DFT results

formula	symmetry	system	theory	remark	average volume per atom [Å^3/atom]	measured
caesium lead bromide	R-3c	(0001) biaxial strain, ε = +3%	DFT-PBEsol	-	40	unstrained CsPbBr3 (Pnma): volume = 39.66 Å³/atom (293 K, diffraction)
Al4 Hf1 Ti2	I4/mmm	-	DFT-PBEsol	-	17	-
Be1 Cd3 S4	I-42m	-	DFT-r2SCAN	-	22	-
KNa2Sb	R3m	-	DFT-PBEsol	-	36	-
BaMnGe	P4/nmm	at 3 GPa	DFT-PBEsol	-	22	BaMnGe (P4/nmm) at ambient pressure: volume = 26.93 Å³/atom (diffraction)
ordered Cd1.5Zn0.5In	P4/mmm	-	DFT (LDA)	-	21	-
Co2Cu2Al	I4/mmm	-	DFT-r2SCAN	doubtful: it relaxed to a cell whose proportions differ from the given one's by over 8%	12	-
titanium(IV) carbide	P-6m2	-	DFT-HSE06	-	11	TiC (Fm-3m): volume = 10.13 Å³/atom (diffraction)
NaO3	P21	+0.5% uniaxial strain along [001]	r2SCAN+rVV10	-	13	unstrained NaO3 (Imm2): volume = 13.33 Å³/atom (diffraction)
Rh5 Zn1	P4/mmm	(001) biaxial strain, ε = +1.6%	DFT-r2SCAN	-	14	-
γ-molybdenum monocarbide	P-6m2	(0001) biaxial strain, ε = -2%	DFT-r2SCAN	-	10	-
In4Al3PAs6	R3m	-	rev-vdW-DF2	-	26	-
Al1 B1 O4 Zn1	I-4	(001) biaxial strain, ε = -1.6%	PET-OMAD-S (machine-learned potential)	-	10	-
WGe5C6	C222	at 6 GPa	HSEsol	-	12	-
Al2 Be1 Te4	I-4	-	PET-OMat-S (machine-learned potential)	-	30	-
Ga1 N1 Zr3	Cmcm	-	DFT-r2SCAN	-	17	-